First-principles data

Sn6S5Se (P2/m) / r²SCAN / volumetric mass density 5.272 g/cm3 / average nearest-neighbour interatomic distance 2.909 Å / lattice parameter a 7.153 Å / length of lattice vector b 4.139 Å / unit cell dimension c 10.12 Å / conventional unit-cell parameter β 90.08 degrees
trigonal HfZrNbN3 (P3m1, #156) / optB88-vdW / electronic density of states near the Fermi level (within about 0.2 eV) 0.373 states/eV per atom
orthorhombic YInGa2N4 (Pmmm, #47), external pressure of 10 GPa / PW91 (remark: doubtful) / electronic density of states near the Fermi level (within about 0.2 eV) 0.104 states/eV per atom
CrNbS2Se2 (P2/m), -1.2% uniaxial strain along [010] / rev-vdW-DF2 / computed bandgap 0.00 eV
Cu2Co2N (P4/mmm) / PET-OMat-S (machine-learned potential) / formation energy 0.36 eV per atom
trigonal TaWS2Se2 (P3m1, #156), +1.5% (0001) biaxial strain / LDA / energy relative to the unstrained structure 6.431 meV per atom / avg. in-plane stress (+ = tension) 3.667 GPa
trigonal HfTiTe4 (P-3m1, #164) / r2SCAN+SOC / electronic density of states near the Fermi level (within about 0.2 eV) 0.348 states/eV per atom
trigonal Zr2Si4CGe5 (P3m1, #156) / PET-OMat-S (machine-learned potential) / lowest optical phonon frequency at Γ (imaginary shown as negative) 20.28 cm-1
SrAl2HfO6 (P4/mmm) / GGA-PBEsol / computed lowest direct band-gap energy E_dir 2.721 eV
tetragonal Mn2FePd9 (P4/mmm, #123) / GGA-PBE / largest local magnetic moment (spin contribution) 3.948 μ_B
hexagonal ScNbAs2 (P-6m2, #187), external pressure of 2.5 GPa / HSE / computed bandgap 0.00 eV
cubic Pt7Ag (Fm-3m, #225) / GFN1-xTB (tight binding) / volume per atom 17.3 A^3/atom
tetragonal AlMoCo6 (P4/mmm, #123) / PET-OMat-S (machine-learned potential) / G_H 96.77 GPa / Young's modulus (Voigt–Reuss–Hill average) 247.5 GPa / elastic stiffness c11 257.1 GPa / elastic stiffness c12 149.8 GPa / elastic stiffness c13 153.4 GPa / elastic stiffness c33 250.0 GPa
TiHfSiGe (Pmmm) / PET-OMAD-S (machine-learned potential) / lowest optical phonon frequency at Γ (imaginary shown as negative) -49.86 cm-1
rhombohedral InGa2AlSb4 (R3m, #160), -3% (0001) biaxial strain / r²SCAN / lattice parameter a 4.287 Å / unit cell dimension c 44.06 Å / volumetric mass density 5.458 g/cm3 / average nearest-neighbour interatomic distance 2.653 Å / shortest Al–neighbor distance in the first coordination shell 2.642 Å / longest Al–X distance (X = first-shell neighbor) 2.657 Å
tetragonal CdMn3Rh8O16 (P-4m2, #115) / r²SCAN / total magnetic moment per atom 0.18 Bohr magnetons per atom
orthorhombic MoNb5N6 (Cmmm, #65) / SevenNet-0 (machine-learned potential) / formation energy -0.83 eV per atom
Heusler TaRu2Al (Fm-3m) / GGA-PBE (remark: without LO-TO splitting) / highest Γ-point phonon frequency 294 cm-1
cubic CsRbZrI6 (F-43m, #216) / GGA-PBE (remark: doubtful) / m_e* 1.25 m0
cubic La2ScAlO6 (Fm-3m, #225) / GGA-PBE (remark: doubtful) / hole conductivity effective mass (directional harmonic mean) 1.010 m0
TiAl (P4/nmm) / MEAM (force field) / volume per atom 16.8 A^3/atom
NbSe2, isolated sheet / GGA-PBE / work function φ 5.52 eV
orthorhombic GaB2N3 (Cmcm, #63), using the AlB2N3 cell parameters / rev-vdW-DF2 / m_e* 0.50 m0
CuPt-type Ga2AsSb, uniaxial strain ε = -1.5% along [0001] / MS2 / electronic density of states near the Fermi level (within about 0.2 eV) 0.015 states/eV per atom
PbSi2C3 (I-4m2) / GW (G₀W₀@PBE) / computed bandgap 1.52 eV
rhombohedral Ru4GeSi3 (R3, #146) / GGA-PBEsol / volume per atom 13.2 A^3/atom
InSc3Al2N6 (Cm) / LDA / m_e* 0.69 m0
zinc-blende AlP (F-43m), -0.8% biaxial strain in the (111) plane / GLLB-SC / hole conductivity effective mass (directional harmonic mean) 0.393 m0
Fe5Si3 (P63/mcm), +2% biaxial strain in the (0001) plane / PW91 / computed bandgap 0.00 eV; vs measured: unstrained Fe5Si3 (P63/mcm): band gap 0 eV (metallic, no gap)
matlockite-type BiOCl, external pressure of 6 GPa / HSE06@PBE / computed lowest direct band-gap energy E_dir 4.088 eV; vs measured: BiOCl (P4/nmm) at ambient pressure: smallest direct gap 3.5 eV (298 K, optical absorption)
cubic Ga3AlN4 (P-43m, #215), +3% (110) biaxial strain / GW (G₀W₀@PBE) / computed lowest direct band-gap energy E_dir 3.170 eV; vs measured: Ga3AlN4 (alloy, P63mc): band gap 3.95 eV (film, 106 nm, 300 K, spectroscopic ellipsometry)
orthorhombic BaCaHf2O6 (Imm2, #44) / GGA-PBE / volume per atom 14.0 A^3/atom